Calculated properties

Formula & Symmetry & System & Functional & Remark & Result & experiment \\
\hline
BiSb$_{3}$SeTe$_{5}$ & Cm, #8 & freestanding sheet, 1 layer thick & PET-OMAD-S+D3(BJ) (machine-learned potential) & - & cleavage energy 0.76 J/m2 & - \\
β-UNiO$_{4}$ & - & - & PBEsol+U+SOC & - & largest spin moment on one atom 1.782 μB; largest orbital moment on one atom, in size 0.169 μB & - \\
La3Pt2NiZn3 & P-62m & neutral Pt-on-Zn antisite, 27-atom cell & HSE06 hybrid DFT & - & density of states within about 0.4 eV of the Fermi level 0.534 states/eV per atom & - \\
Ir$_{2}$CoZn & Cm, #8 & substitutional gold impurity at the zinc site, on 1 of 9 sublattice sites & DFT (PBEsol) & - & lattice constant a 4.658 Å; lattice constant b 2.689 Å; lattice constant c 8.578 Å; mean distance from the doped site to its 12 nearest neighbours 2.713 Å; change in volume per atom 0.812 % & - \\
Ta$_{4}$WC$_{5}$ & I4/mmm, #139 & - & MACE-MPA-0 (machine-learned potential) & - & bulk modulus 390 GPa & - \\
TaTi$_{15}$Ru$_{12}$Cu$_{4}$ & Fmmm, #69 & - & r2SCAN meta-GGA & - & density of states within about 0.4 eV of the Fermi level 0.546 states/eV per atom & - \\
Rh$_{6}$CuAl$_{5}$ & C2/m, #12 & neutral antisite copper on the rhodium sublattice (next to 6 Al and 2 Cu), 36-atom supercell, referenced to the pure elements & DFT (PBEsol) & - & defect formation energy 1.26 eV & - \\
Ca$_{2}$Mg$_{2}$CuP$_{3}$ & P6$_{3}$/mmc, #194 & neutral antisite calcium on the magnesium sublattice, supercell size: 48 atoms & DFT-LDA & doubtful & calculated widest gap near the Fermi level 0.549 eV & - \\
AgF (silver(I) fluoride) & P6$_{3}$/mmc, #194 & - & PET-MAD-S 1.6 (machine-learned potential) & - & volume 14.3 Å³/atom & AgF (Fm-3m): volume 14.89 Å³/atom (diffraction) \\
Mn$_{5}$NiS$_{8}$ & I$\bar{4}$m2, #119 & - & DFT (PBEsol) & - & density of states within about 0.4 eV of the Fermi level 0.533 states/eV per atom; spin polarisation near the Fermi level -35.88 %; largest spin moment on one atom 3.177 μB & - \\
SrMnSi & P4/nmm & (100) surface, 5.9 Å film & DFT-LDA & - & density of states within about 0.2 eV of the Fermi level 0.957 states/eV per atom; spin polarisation near the Fermi level 10.86 %; largest spin moment on one atom 1.944 μB & - \\
SrMg$_{6}$Zn$_{4}$ & P$\bar{6}$m2, #187 & substitutional lead impurity at the magnesium site (12-fold site), on 1 of 18 sublattice sites & PBEsol+D3(BJ) & doubtful: it includes the strain energy of another functional's geometry & substitution energy 0.02 eV & - \\
BaMg$_{2}$AgZn & I4mm, #107 & - & PET-MAD-S 1.6 (machine-learned potential) & without LO-TO splitting & top optical phonon 218 cm-1 & - \\
Sc3GeN2 & P63/mmc & neutral N interstitial, 36-atom cell & r2SCAN meta-GGA & - & density of states within about 0.4 eV of the Fermi level 0.208 states/eV per atom & - \\
Cu$_{2}$IrBr$_{6}$ & R$\bar{3}$, #148 & - & SevenNet-0 (machine-learned potential) & doubtful: it includes the strain energy of another functional's geometry & energy of formation -0.40 eV/atom & - \\
Cu2Sb-type manganese aluminum germanide & P4/nmm, #129 & - & PBEsol+DMFT & - & largest lasting moment of a d shell in the paramagnet 2.117 μB; largest instantaneous moment of a d shell 2.689 μB & - \\
BaCu2GeSe4 & P3121 & Hg substituting for Cu, 1 in 6 & DFT-LDA & doubtful: it includes the strain energy of another functional's geometry & substitution energy 0.79 eV & - \\
Sr$_{2}$Au$_{2}$Sb & P4/mbm, #127 & - & PET-MAD-S 1.6 (machine-learned potential) & - & elastic constant C44 21.66 GPa; highest zone-centre vibration of the computed cell 148.2 cm⁻¹; Poisson's ratio (Hill average) 0.348; longitudinal speed of sound in a polycrystal 2.853 km/s; transverse speed of sound in a polycrystal 1.376 km/s; elastic Debye temperature 152.1 K & - \\
ZrCrB & P4/nmm, #129 & - & r2SCAN meta-GGA & - & calculated band gap 0.00 eV & - \\
SiGe & R3, #146 & - & r²SCAN+SOC & - & calculated gap between filled and empty levels 0.000 eV & - \\
BaAgSi (11$\bar{2}$0) surface & P6$_{3}$/mmc, #194 & thickness t = 6.6 Å & HISS & - & calculated band gap 0.00 eV & - \\
Ti$_{6}$MoCo$_{5}$ (010) surface & Cmmm, #65 & thickness t = 12.5 Å & vdW-DF-C09 & - & work function 3.85 eV & - \\
Mn$_{2}$Fe$_{2}$Co$_{3}$ & Imm2, #44 & - & r2SCAN meta-GGA & - & net moment 2.30 μB/atom & - \\
MgSc$_{4}$Ag (101) surface & P4/mmm, #123 & thickness t = 12.6 Å & HSE06 hybrid DFT & - & calculated band gap 0.00 eV & - \\